LDA predicts that Ta₆Pd₁₆Al₇ (Fm-3m, cubic) has a volume per atom of 15 Å3/atom.

r2SCAN predicts that MnP-type RhSb has a volume per atom of 19 Å3/atom. When it is measured, the volume is 18.23 Å³/atom (diffraction).

r2SCAN+U gives FeTi₄Sn₃O₁₆ (C2/m, monoclinic) a volume per atom of 11 Å3/atom.

r2SCAN predicts that Na4Pd2Pt2InGa (P2/m) has a volume per atom of 21 Å3/atom.

r2SCAN gives V₂W (I4/mmm, tetragonal) a volume per atom of 14 Å3/atom.

r2SCAN+rVV10 predicts that Li₈PbCd₄Sn₃Te₁₆ (Pm, monoclinic) has a volume per atom of 33 Å3/atom.

r2SCAN gives SrBe₄O₅ (Cmm2, orthorhombic) a volume per atom of 11 Å3/atom.

HSE06 gives Sr₂SiO₄ (Pnma, orthorhombic) a volume per atom of 16 Å3/atom.

r2SCAN gives antiperovskite Sc3InN (Pm-3m) a volume per atom of 18 Å3/atom. In the lab, it shows a volume of 17.60 Å³/atom (diffraction).

r2SCAN predicts that Mn₂Ni₃Ga (I4/mmm, tetragonal) has a volume per atom of 12 Å3/atom.

r2SCAN gives BaSrSc₆Ti₂Os₆Sb₂ (Pmm2, orthorhombic) a volume per atom of 21 Å3/atom.

r2SCAN gives Y₅Si₄ (P2₁/c, monoclinic) a volume per atom of 24 Å3/atom.

r2SCAN gives LuSc₂₂MoSe₂₄S₂₄ (P1, triclinic) a volume per atom of 22 Å3/atom.

r2SCAN predicts that Li₄NiSn₄O₁₂ (P2₁, monoclinic) has a volume per atom of 11 Å3/atom.

r2SCAN predicts that Cs₂PbHf₂O₆ (R3, rhombohedral) has a volume per atom of 19 Å3/atom.

r2SCAN predicts that MgCdBe₂S₄ (C222₁, orthorhombic) has a volume per atom of 19 Å3/atom.

r2SCAN predicts that TiTcO₄ (P-42₁m, tetragonal) has a volume per atom of 11 Å3/atom.

r2SCAN predicts that ZrTaRu₂ (P4/mmm, tetragonal) has a volume per atom of 16 Å3/atom.

r2SCAN gives Ta₂FeGe₆ (Immm, orthorhombic) a volume per atom of 16 Å3/atom.

r2SCAN+U predicts that La16Ni8O33 (P-4) has a volume per atom of 13 Å3/atom.

r2SCAN gives Zn₂Ti₃Ta₂O₁₃ (P-1, triclinic) a volume per atom of 11 Å3/atom.

r2SCAN gives Pt₆In (P6₃/m, hexagonal) a volume per atom of 16 Å3/atom.

r2SCAN predicts that SbB7O12 (P-1) has a volume per atom of 13 Å3/atom.

r2SCAN+U+rVV10 predicts that Mn₁₃Si₂I₂₄ (P-3, trigonal) has a volume per atom of 33 Å3/atom.

PBEsol predicts that CaIrSi (P4/nmm, tetragonal) has a volume per atom of 19 Å3/atom.

HSE06 predicts that Mg₅Sn₁₂GeO₃₀ (Amm2, orthorhombic) has a volume per atom of 13 Å3/atom.

r2SCAN gives KNbN2 (Pbca) a volume per atom of 18 Å3/atom.

PBEsol gives CsLa2Ir2Si7 (Cmcm) a volume per atom of 20 Å3/atom.

r2SCAN predicts that WN₂ (P-6m2, hexagonal) has a volume per atom of 10 Å3/atom. In the lab, WN2 (R-3m) shows a volume of 13.18 Å³/atom (diffraction).

HSE06 predicts that Li₃Ga₅N₆ (R3m, rhombohedral) has a volume per atom of 10 Å3/atom.

r2SCAN gives Zr4Pd3CuSn4 (P-43m) a volume per atom of 21 Å3/atom.

r2SCAN+rVV10 gives Ca₂YAgAsBr₅ (P-3m1, trigonal) a volume per atom of 29 Å3/atom.